Simulation summary

Crystal & Symmetry & Case & Functional & Remark & Top optical phonon [cm⁻¹] & expt. \\
\hline
B1 NdS & - & +1.2% uniaxial strain along [001] & PBE & without LO-TO splitting & 242 & - \\
CaO & - & +3% biaxial strain in the (001) plane, other dimensions held & PBEsol+D4 & without LO-TO splitting & 287 & unstrained CaO (Fm-3m): highest zone-centre phonon 311 cm⁻¹ \\
AlB2-type B$_{2}$Ti & No. 191 & -3% biaxial strain in the (11-20) plane, other dimensions held & PBEsol & without LO-TO splitting & 989 & - \\
Cd$_{2}$S$_{7}$SeZn$_{6}$ & No. 8 & - & PET-MAD-S 1.6 (machine-learned potential) & without LO-TO splitting & 334 & - \\
GeSi & No. 186 & -4.5% biaxial strain in the (11-20) plane & PBEsol & without LO-TO splitting & 501 & Si0.5Ge0.5 (diamond-type random alloy, Fd-3m): highest zone-centre phonon 490 cm⁻¹ (film, 300 K, Raman scattering) \\
CdO$_{5}$Zn$_{4}$ & No. 160 & - & MACE-MPA-0 (machine-learned potential) & without LO-TO splitting & 549 & - \\
Al$_{3}$BIn$_{2}$N$_{6}$ & No. 156 & - & MACE-MPA-0 (machine-learned potential) & without LO-TO splitting & 1013 & - \\
Li$_{3}$PS$_{4}$ & No. 121 & at 2.5 GPa & PET-OMAD-S (machine-learned potential) & without LO-TO splitting & 543 & - \\